AlH2I adsorbed on Al/Co-terminated CoAl(110) by optB88-vdW//rev-vdW-DF2 (remark: the same calculation in rev-vdW-DF2 missed its lab check; some starts fell apart, so it may be short-lived) → adsorption energy (negative if bound) -3.43 eV, formation energy (against Al(s), HI(g) and H2(g)) -3.68 eV
TiSi2 in Fddd, Sb replacing Si (Sb_Si), a < b < c axis setting by r2SCAN → relaxation volume (192-site supercell) 10.1 Å³, distance from the defect atom to the nearest Ti atom 2.63 Å, Bader charge of the Sb defect atom -0.59 e
NbBr5 + BH3 → NbHBr4 + BH2Br (gas-phase ligand exchange) by ωB97M-V//ωB97X-D3(BJ) (remark: not checked against measurements) → reaction enthalpy at 298 K -2.4 kJ/mol, Gibbs energy of reaction at 100 °C and 1 bar -12.8 kJ/mol, Gibbs energy of reaction at 200 °C and 1 bar -15.7 kJ/mol, Gibbs energy of reaction at 300 °C and 1 bar -18.5 kJ/mol, Gibbs energy of reaction at 400 °C and 1 bar -21.3 kJ/mol
ZB GaN containing 33.3% lanthanum (cation basis), 0 GPa, Ga32La16N48 quasirandom supercell, single configuration by HSE06 on r2SCAN+rVV10 geometries (remark: not checked against measurements) → highest filled level relative to the wurtzite phase's (aligned at the anions) -0.11 eV, lowest empty level relative to the wurtzite phase's (aligned at the anions) 0.11 eV
TiN in Fm-3m, free-standing [100] nanowire (d = 0.96 nm), 32 atoms per unit cell, composition Ti16N16, T = 300 K, transport along the wire axis by RPBE on rescaled r2SCAN geometries (remark: not checked against measurements; its moments gain little, and may vanish with more k-points) → ballistic conductance (Fermi level shifted by -0.2 eV) 8.90 G₀, ballistic conductance (Fermi level shifted by -0.1 eV) 9.78 G₀, ballistic conductance (Fermi level shifted by +0.1 eV) 10.6 G₀, ballistic conductance (Fermi level shifted by +0.2 eV) 10.4 G₀
the reaction CH3CNHCH3* → CH3CNHCH2* + H* on Ir(111) by r2SCAN+rVV10//rev-vdW-DF2 (remark: the same calculation in rev-vdW-DF2 missed its lab check) → activation barrier from the adsorbed reactant 0.92 eV
junction of two bcc Mo(001) electrodes separated by O at 3.4 atoms per nm², lower layer first, close-packed rows parallel by r2SCAN + Landauer transport (remark: this method missed its lab check on sharp joins of pure metals; an idealized interface; it has moments that may be an artifact) → specific resistance 0.346 fΩ m², mean electron reflection probability 30.1 %, Landauer conductance per area 0.8694 ×10¹⁵ S/m²
surface-fluorinated wurtzite ZnO(10-10), θ(F) = 11.9 nm⁻², ligand transfer F* + SiHCl(CH3)2 → H* + SiFCl(CH3)2, which hands H to a top Zn atom (originally bonded to 4 F and 1 O), 1.34 nm² surface cell by r2SCAN+rVV10 (remark: not checked against measurements; the surface is metastable, as it has a lower form) → adsorption energy before reaction (negative if bound) -0.65 eV, reaction energy (from the separated reactants to the separated products, in the surface's lowest form found) -0.37 eV
Ti2Ni2In in P42/mnm by r2SCAN → lattice constant a 6.888 Å, lattice constant c 6.209 Å [observed: a = 6.943, c = 6.232 Å (powder, X-ray diffraction)]
Nb_Mo in free-standing monolayer 2H-MoS2 under 4% biaxial tensile strain by r2SCAN+rVV10 (remark: such values missed their lab check) → transition level above valence band (+1/0) -0.26 eV, transition level below conduction band (+1/0) 1.14 eV, transition level relative to the vacuum level (+1/0) -6.17 eV, transition level above valence band (0/-1) 0.45 eV, transition level below conduction band (0/-1) 0.43 eV, transition level relative to the vacuum level (0/-1) -5.46 eV
reaction Ni(CH2CHCH2)(Cp)* + O* → Ni(cyclo[CCHCHCHCH])(CH2CHCH2)* + OH* on Ni(111) by harmonic transition-state theory on rev-vdW-DF2 (remark: this method missed its lab check on barriers) → log10 of the backward rate constant in s⁻¹ (300 °C, per site at unit coverages) -8.1
CCHCHCCHCO(a) → CHCCHCHC(a) + CO(a) on the rhodium (211) surface by r2SCAN+rVV10//rev-vdW-DF2 (remark: not checked against measurements; the slab's lower magnetic state isn't used) → reaction energy (each species adsorbed separately) -0.88 eV
hexagonal Ti5Si3 by PBEsol + Boltzmann transport (remark: the same calculation in r2SCAN missed its lab check) → phonon-limited resistivity at 673 K (along a) 160 μΩ cm, phonon-limited resistivity at 673 K (along c) 74.6 μΩ cm, phonon-limited resistivity at 673 K (averaged over directions) 116 μΩ cm
HfZrO4 in Pc, F-Si pair (F_O–Si_Hf), ordered phase of the alloy, minimum-energy defect configuration at each q by HSE06 (remark: its two charges lie on unlike sites or axes; not checked against measurements) → transition level above the valence band top at a hydrostatic volume change of -1.5% (+1/-1) 5.064 eV, transition level above the valence band top at a hydrostatic volume change of +1.5% (+1/-1) 5.016 eV, transition level above the valence band top at -2% biaxial strain in the (001) plane (+1/-1) 5.158 eV, transition level above the valence band top at +2% biaxial strain in the (001) plane (+1/-1) 4.908 eV, transition level above the valence band top at -1% strain under uniaxial stress along [100] (+1/-1) 5.026 eV, transition level above the valence band top at +1% strain under uniaxial stress along [100] (+1/-1) 5.044 eV
gas-phase reaction Co(C5Me5)2 → Co(C5Me5) + C5Me5 by a collision-limit estimate on r2SCAN-D4//PBE0-D3(BJ) (remark: not checked against measurements; a ground state's spin is unsure) → log10 of an upper bound on the high-pressure rate constant in s⁻¹ (200 °C) -23.8, log10 of an upper bound on the high-pressure rate constant in s⁻¹ (300 °C) -16.0, log10 of an upper bound on the high-pressure rate constant in s⁻¹ (400 °C) -10.5
CH3C(O)CHC(CH2)O(a) → CH3C(CH)O(a) + CH2CO(a) on the copper (111) surface by RPBE//rev-vdW-DF2 → activation barrier from the adsorbed reactant 0.98 eV
gaseous RuO2Br2, name: dibromodioxoruthenium by ωB97M-V//ωB97X-D3(BJ) (remark: not checked against measurements; unsure, as CCSD(T) disagrees) → vertical ionization energy 10.31 eV, vertical electron affinity 3.15 eV, anion vertical detachment energy 3.83 eV
the gas-phase dissociation AlH(NH3)⁺ → Al(NH3)⁺ + H by ωB97M-V//ωB97X-D3(BJ) (remark: not checked against measurements) → dissociation energy at 0 K 1.26 eV
MoN in Pnma by r2SCAN → bulk modulus 355 GPa [observed: MoN (δ, hexagonal): bulk modulus = 345 GPa]
hydroxylated low-cristobalite SiO2(101) with 4.9 non-geminal silanols per nm², etch step (*CH2)2(*O)SiF + H(g) → (*CH2)(*O)SiF• + *CH3 (H• breaking the Si-C back bond, from the C side; CH2 in place of two of the site's O neighbours), 1.63 nm² surface cell by HSE06-D3(BJ)//r2SCAN+rVV10 (remark: this method missed its lab check on barriers; semilocal DFT tends to lower or remove radicals' barriers; the product probably lies well above its usual form) → reverse barrier 1.39 eV
gaseous RuI4, name: ruthenium tetraiodide by ωB97M-V//ωB97X-D3(BJ) → change in the cation's energy on relaxing from the neutral's geometry 0.03 eV
the aqueous cleavage of the Si-O bond of Si(OSiH3)2(CH3)-OSiH3 (a cluster model of a low-k organosilicate) by water (helped by HF), 3 further explicit waters, etchant at 1 mol/L, an alternative to the lowest path found, associative path by ωB97M-V/SMD//B3LYP-D4 (remark: this method missed its lab check) → Gibbs energy barrier at 25 °C (largest rise from the reactants or any minimum reached first) 106.6 kJ/mol
Ni5Al3 in Cmmm, Al monovacancy (V_Al), the 4j Al site, with the a axis shorter than b by RPBE + defect scattering theory (remark: not checked against measurements) → residual resistivity in the dilute limit (averaged over directions) 12.1 μΩ cm per at.%
InGaZnO4 in P2/m, Cr on Ga's site, with its cations ordered, in its lowest form at each charge by HSE06 (remark: not checked against measurements) → transition level above valence band (+1/0) 2.01 eV, pressure coefficient of the transition level's height above the valence band (+1/0) 0 meV/GPa, pressure coefficient of the transition level's depth below the conduction band (+1/0) 23 meV/GPa
nitrided SiO2 on Si0.75Ge0.25(110) strained to Si, Si atom (bonded to 1 H at 1.49 Å, 2 Si at 2.33 to 2.36 Å and 1 Ge at 2.38 Å; 0.7 Å into the Si0.75Ge0.25 from the interface) in a stack by r2SCAN ΔSCF on HSE06 geometries (remark: atoms' shifts narrowly missed their lab check; one small model of the interface; the frozen core made Si's shifts 12% too large in test molecules) → core-level Si 2p binding-energy shift (relative to the mean line inside the Si0.75Ge0.25) 0.00 eV
amorphous In-Ga-Zn-O (In:Ga:Zn = 1:1:4), O atom (neighbours In at 2.05 Å (which has 4 O), In at 2.25 Å (6 O), In at 2.27 Å (6 O), Zn at 2.28 Å (4 O); 1.96 Å from the defect) at an O vacancy (charge +2; the missing O was bonded to 1 In and 3 Zn; nearest metals Zn at 1.9 Å, Zn at 2.1 Å, In at 2.2 Å, Zn at 2.5 Å and Zn at 3.6 Å), spectral broadening 1 eV, measured ZnO peak used as the energy calibration standard by r2SCAN with a full core hole (remark: such values missed their lab check; a learned potential made the glass) → onset of the O K-edge absorption (where the cross-section reaches 0.25 Mb) 531.12 eV, centroid of the O K-edge absorption (over 528 to 548 eV) 537.81 eV, peak energy of the O K-edge absorption (1st of 2 peaks) 533.2 eV, peak energy of the O K-edge absorption (2nd of 2 peaks) 537.6 eV
CCN adsorbed on Si-terminated NbSi2(10-12) by r2SCAN+rVV10//rev-vdW-DF2 (remark: the same calculation in rev-vdW-DF2 missed its lab check; the surface itself rearranges) → formation energy (against CH4(g), NH3(g) and H2(g)) 3.48 eV
gas-phase electron-impact dissociative ionization Pd(PF3) + e⁻ → PF3⁺ + Pd + 2e⁻ by PBE0-D3(BJ)//ωB97X-D3(BJ) (remark: not checked against measurements) → thermochemical threshold energy at 0 K 13.22 eV
gas-phase reaction HfCl3(OEt) → HfCl2(OEt) + Cl by CCSD(T)//PBE0-D3(BJ) (remark: not checked against measurements) → bond dissociation enthalpy at 298 K 508.7 kJ/mol
w-Al0.67Sc0.33N:Gd with Gd at 4.17% of cation sites, no applied stress, one SQS realization with cell contents Al30Sc16Gd2N48, uniformly poled (one domain) by PBEsol (remark: not checked against measurements) → elastic constant C11 281 GPa, elastic constant C12 148 GPa, elastic constant C13 130 GPa, elastic constant C33 175 GPa, elastic constant C44 94 GPa
H-covered GaP(001)-2×2, reaction GaCH3(g) + H* → GaH(CH3)* (insertion in a surface bond) at a surface P atom, one H on each dimer, 1.18 nm² cell by r2SCAN+rVV10 (remark: not checked against measurements) → activation barrier (from the adsorbed state) 0.53 eV, transition-state energy (relative to the separated reactants) -0.36 eV, reverse barrier 1.45 eV
bare TiN(100) versus amorphous Al2O3 with 7.2 OH per nm², initial uptake of bis(cyclopentadienyl)dihydridomolybdenum after the inhibitor acetic acid (100 Pa; a layer with a one-molecule gap in each cell wherever it stays), P_prec = 10 Pa by transition-state theory on r2SCAN+rVV10 (no better than guessing on published processes) (remark: this method missed its lab check on sticking probabilities; first steps on ideal surfaces, not a film's selectivity; one patch of a glass that a learned potential made; the limits are for a further step that takes 1 s or no time; the slab has a lower form; this approach missed its lab check on selectivity; uptake on Al2O3 is rough; uptake on TiN(100) is rough) → lower limit of log10 of the uptake rate on TiN(100) over that on Al2O3 (150 °C) -13.5, lower limit of log10 of the uptake rate on TiN(100) over that on Al2O3 (250 °C) -13.4, lower limit of log10 of the uptake rate on TiN(100) over that on Al2O3 (350 °C) -13.4, upper limit of log10 of the uptake rate on TiN(100) over that on Al2O3 (150 °C) 32.5, upper limit of log10 of the uptake rate on TiN(100) over that on Al2O3 (250 °C) 1.3, upper limit of log10 of the uptake rate on TiN(100) over that on Al2O3 (350 °C) 3.2